Computed values

YInSnMoS8 (I-4m2), at 3 GPa by DFT (PBEsol) -> ΔV/V -4.366 %
AuAlTeSe (P4/nmm, tetragonal), -1.5% (001) biaxial strain by rev-vdW-DF2 -> out-of-plane strain ε⊥ for the (001) orientation 2.221 %
Al2AsSb (R3m, rhombohedral), +3% strain along [11-20], no Poisson relaxation by DFT (PBE) -> wavenumber of the lowest-lying optical phonon at the Brillouin zone centre (negative if imaginary) 60.52 cm⁻¹
monoclinic HfO2 (P21/c, monoclinic), -4.5% biaxial (010) strain at constant perpendicular cell length by WC -> theoretical smallest direct gap 4.343 eV [experimental value: unstrained HfO2 (monoclinic, P21/c): smallest direct gap = 5.61 eV (powder, 300 K, diffuse reflectance)]
La2Co3 (Cmce, orthorhombic) by DFT (PBE) -> N(E) within ~0.2 eV of EF 0.948 states/eV per atom, spin polarization near the Fermi level -25.23 %, maximum spin magnetic moment on a single atom 0.899 Bohr magnetons [experimental value: ordered moment = 0.35 μB (powder, for Co, neutron diffraction)]
Hg2AuBi (F-43m, cubic), at p = 3 GPa by DFT (PBE) -> atomic volume 23.5 Å3/atom
In2Al2As3P (Fmm2, orthorhombic) by DFT (PBE) -> atomic volume 25.6 Å3/atom
HfTi3O8 (P2), +1% uniaxial strain along [001] by DFT (PBEsol) -> first-shell O bond distance (max.) 2.151 Å, avg. transverse strain εT -0.309 %
K5AuO2I2 (Pbam, orthorhombic), at p = 4 GPa by PBE+D3(BJ) -> electron effective mass 0.64 m_e
Y3Sc2InN6 (Cm, monoclinic), [100]–[010] shear strain: +4.5% by RPBE (remark: doubtful) -> electron effective mass 0.34 m_e
Sr2TiZrO6 (P4/mmm, tetragonal) by DFT (r2SCAN) -> D_calc 5.190 g/cm^3, avg. NN distance rNN 2.151 Å, unit-cell edge length a 5.688 Å, c lattice constant 4.058 Å, ⟨dNN⟩ (Sr site, 12-fold coordination) 2.853 Å
CuO (Fm-3m) by DFT (PBE) -> bulk elastic modulus 178 GPa
SrCaSn2O6 (Fm-3m, cubic), at p = 2.5 GPa by DFT (PBEsol) -> atomic volume 12.9 Å3/atom
α-Ge3N4 by DFT (PBE) (remark: doubtful: it includes the strain energy of another functional's geometry) -> formation energy from the elements -0.04 eV/atom [experimental value: Ge3N4 (phase not stated): formation enthalpy = -15.7 kcal/mol (298 K)]
zinc-blende BN by GW (G₀W₀@PBEsol) -> theoretical bandgap 6.07 eV [experimental value: band gap = 6.2 eV (cubic, indirect)]
CoZnO2 (R-3m, rhombohedral), C2/m starting geometry by DFT (PBEsol) -> magnetic moment per atom 0.75 μB per atom
Ru2AsS (Pmm2), at 15 GPa by DFT (r2SCAN) -> N(E) within ~0.2 eV of EF 0.481 states/eV per atom, mean Fermi velocity ⟨vF⟩ 4.067 10⁵ m/s
Fe (Fm-3m, cubic) by WC (remark: doubtful) -> theoretical bandgap 0.00 eV [experimental value: Fe (Im-3m): band gap = 0 eV (a metal, no gap)]
CdHgZn2S4 (P3m1, trigonal) by Stillinger-Weber (force field) -> G_VRH 33.17 GPa, VRH-averaged elastic modulus E 87.79 GPa, elastic stiffness c11 134.2 GPa, elastic stiffness c12 59.72 GPa, elastic stiffness c13 56.55 GPa, elastic stiffness c33 131.9 GPa
cubic Laves phase ZrFe2, ε_[110] = -1.5%, uniaxial by optB88-vdW -> theoretical bandgap 0.00 eV
SnGe3O8 (C2/m, monoclinic) by DFT (PBEsol) -> directionally averaged hole effective mass (harmonic mean) 1.282 m_e
PbHgSSe (R3m, rhombohedral), at p = 1 GPa by rev-vdW-DF2 -> theoretical bandgap 0.40 eV
TiRu3CN3 (P3m1), on the lattice of TiMo3CN3 by LAK -> magnetic moment per atom 0.14 μB per atom
rock-salt InN (Fm-3m) by DFT-LDA -> N(E) within ~0.2 eV of EF 0.018 states/eV per atom, G_VRH 109.8 GPa, VRH-averaged elastic modulus E 276.0 GPa, ν (Hill average) 0.257, longitudinal sound speed in the polycrystalline material 6.239 km s⁻¹, S-wave velocity of the polycrystalline material 3.568 km s⁻¹